First-principles data

Compound; Symmetry; Theory; Result; expt.
CdNa₂O₄Zr; P2/c; a fit to the RPA's screening (on r2SCAN's bands); inverse range of the screening 1.37 Å⁻¹; -
BaCrO₃; P4/mbm; r²SCAN; bulk modulus 170 GPa; -
FeS₆Sc₂Ta; P-31m; r2SCAN+rVV10; calculated band gap 0.10 eV; -
Fe₃InO₆; Cm; r2SCAN+U; density 5.28 g/cm³; -
CaIn₂O₆Ti; R3; r²SCAN; "density 5.59 g/cm³; energy above competing phases 66 meV/atom; cohesive energy 5.44 eV/atom"; -
Bi₂Fe₂O₅; P-1; r2SCAN+U+rVV10; energy of formation -1.39 eV per atom; -
As₂Cr₂Sr; P-3m1; r²SCAN; calculated band gap 0.00 eV; As2Cr2Sr (I4/mmm): band gap 0 eV (metallic, no gap)
MgO₂V; Fd-3m; r²SCAN; "largest atomic moment 2.11 μB; magnetisation 0.00 T; lead of parallel spins over the best other order -315 meV per magnetic atom"; -